Calculated properties

At the r²SCAN level, Li₃Pd₂H₅ (space group Immm, no. 71) shows an Allen-Dynes logarithmic average frequency ωln calculated with the r2SCAN functional of 44.9 meV, a λL (clean limit, r2SCAN) of 47 nm, an intrinsic coherence length ξ0 from r²SCAN of 74 nm, a superconducting gap variation over the Fermi surface (r2SCAN) of 103 %, a λep⟨(ħω)²⟩ with the r²SCAN functional of 3506 meV² and a μ₀H_c(0 K) of 72 mT.

At the r2SCAN+rVV10 level, Sc₂PBr₂ (space group P3̄m1, no. 164) shows a volume of 23.2 Å³ per atom.

At the r²SCAN level, KBC₄N₄ (space group I4₁/a, no. 88) shows an electronic part of the relative permittivity (εel) of 2.28.

According to r²SCAN, SrMgAsH (space group P3m1, no. 156) has a computed Eg^dir of 2.85 eV.

According to r²SCAN, Sr₂RhSbO₆ (space group R3̄, no. 148) has a formation energy of -2.13 eV per atom.

According to GGA-PBEsol, NiTe (space group R3m, no. 160) has a ρ(300 K) for 8 nm × 8 nm wire of 21.3 μΩ·cm.

According to r2SCAN, harmonic, Ca₄PtO₆ (space group R3̄c, no. 167) (element: Ca) has a square root of the one-axis MSD of calcium atoms at 298 K calculated with the r²SCAN functional of 0.081 Å.

According to r2SCAN+rVV10 with independent particles and HSE06's gap, at 589 nm, GaO (space group Pnnm, no. 58) has a birefringence at 589 nm (if below the direct band gap) of 0.240 and a refractive index at 589 nm (for photon energies below the direct gap) of 2.06.

According to HSE, LiBeP (space group P4/nmm) has a volume of 12.9 Å³ per atom. When it is measured, the volume is 13.15 Å³/atom (diffraction).

At the r2SCAN with independent particles and HSE06's gap level, NaPbSeBr (space group P4/nmm, no. 129) (gap: HSE06, wavelength: 589, thickness: 500) shows an IPA optical dielectric constant of 8.30.

At the r2SCAN, from the optical spectrum level, LiTlGe (space group F4̄3m, no. 216) shows a plasma frequency of the conduction electrons of 2.83 eV.

According to GGA-PBEsol, LiMoO3 (space group R3c) (wavelength: 633, thickness: 10) has a minimum plasma frequency over polarization directions of 4.46 eV, a plasma frequency anisotropy ωp,mid/ωp,max along the principal axes of 0.88, an optical transmission window width above the lowest-energy plasmon of 1.02 eV, a reflectance (633 nm) of 22 %, a LSPR quality factor −ε′/ε″ (λ = 633 nm) of 0.07 and a CIELAB lightness of 35.

According to r²SCAN, Cs₂Na₃(CN₂)₂(N₃) (space group Fmm2, no. 42) has a computed bandgap of 3.16 eV.

At the r2SCAN, from the Fermi surface level, CsAuCl₃ (space group P4/mbm, no. 127) shows an average plasma frequency of 2.97 eV.

At the GGA-PBE level, MgV₂Al₄Si (space group Pmm2, no. 25) shows a magnetic moment per atom of 0.00 μB per atom.

According to r2SCAN, for the best-conducting or the mean polarisation, L12 TiRh₃ has a ħω_p of the lowest plasmon (most conductive polarisation or polarisation average) of 9.71 eV.

According to r²SCAN, K₂CoCuH₆ (space group I4/mmm, no. 139) has a magnetic moment per atom of 0.00 μB per atom.

At the r2SCAN+rVV10 level, Bi₂ScO₄Cl (space group P4/mmm, no. 123) shows a formation energy of -2.21 eV per atom.

At the HSE level, LiCa₂Ta₃O₁₀ (space group I4̄m2, no. 119) shows a computed bandgap of 3.65 eV.

According to r²SCAN, TiNiSi-type LaPtSn has a magnetic moment per atom of 0.00 μB per atom.

According to HSE, VSbO₄ (space group I4₁/a, no. 88) has a computed bandgap of 2.12 eV.

According to r²SCAN, RhIrSn (space group Pnma, no. 62) (remark: the magnetic order is undecided) has a largest site-resolved magnetic moment of 0.08 Bohr magnetons, a saturation magnetic polarisation Js of 0.02 T, a Fermi-level spin polarization magnitude of 10 % and an energy change from FM to the most stable non-FM ordering of 1 meV per magnetic atom.

According to PBE0, YInO3 (space group R3c) has an electronic band gap at the PBE0 level of 4.94 eV. Experiment gives YInO3 (P63cm) a band gap of 3.8 eV (powder, diffuse reflectance edge).

At the r²SCAN level, HfReSi (space group P6̄2m, no. 189) shows an integrated solar absorptance A_sol of an optically flat surface of 52 %, a LSPR quality factor −ε′/ε″ (λ = 800 nm) of 0.00, a reflectance (800 nm) of 46 % and a daylight transmittance at a film thickness of 10 nm of 16 %.

According to HSE, Hg₂Mo₂O₇ (space group P1̄, no. 2) has a computed Eg^dir of 2.67 eV.

At the r²SCAN level, Sr₂Au₂GaSi (space group P6̄m2, no. 187) shows a volume of 25.3 Å³ per atom.

According to PBEsol, quasi-harmonic to first order, Y₃Ru (space group Pnma, no. 62) has a mean linear CTE (300–1000 K, PBEsol) of 9.9 ppm/K, an orientationally averaged linear TEC α at room temperature (GGA-PBEsol) of 9.5 ppm/K, a thermodynamic Gruneisen parameter γth from PBEsol at room temperature of 1.13 and a thermal pressure coefficient αK_T at room temperature (PBEsol) of 1.81 MPa/K.

At the an optimally tuned hybrid (PBE-based) level, CsHgCl₃ (space group P3₂21, no. 154) shows a SR exact-exchange weight from optimal tuning of 42.8 % and a ⟨r²⟩ − ⟨r⟩² of the Wannier function used for tuning of 1.36 Å².

According to r2SCAN, of the electrons alone, at long wavelengths, KAlO2 (space group Fd-3m) has a real part of the refractive index of 1.577 and a Δn of 0.000. As measured, it has a refractive index of 1.603 (cubic, single crystal, at 589 nm).

At the r²SCAN level, MgAg₇ (space group R3̄m, no. 166) shows a magnetic moment per atom of 0.00 μB per atom.

At the r2SCAN+rVV10 level, Ra2SrI6 (space group P-3m1) (remark: without LO-TO splitting) shows a highest phonon wavenumber at q = 0 (without LO–TO splitting) of 117 1/cm.

At the r²SCAN level, PbAcO2Cl (space group Cmcm) shows a calculated density of 7.85 g/cm3, a decomposition energy ΔEd (compound minus competing phases) of 39 meV atom⁻¹ and a cohesive energy (E_coh) of 5.24 eV per atom.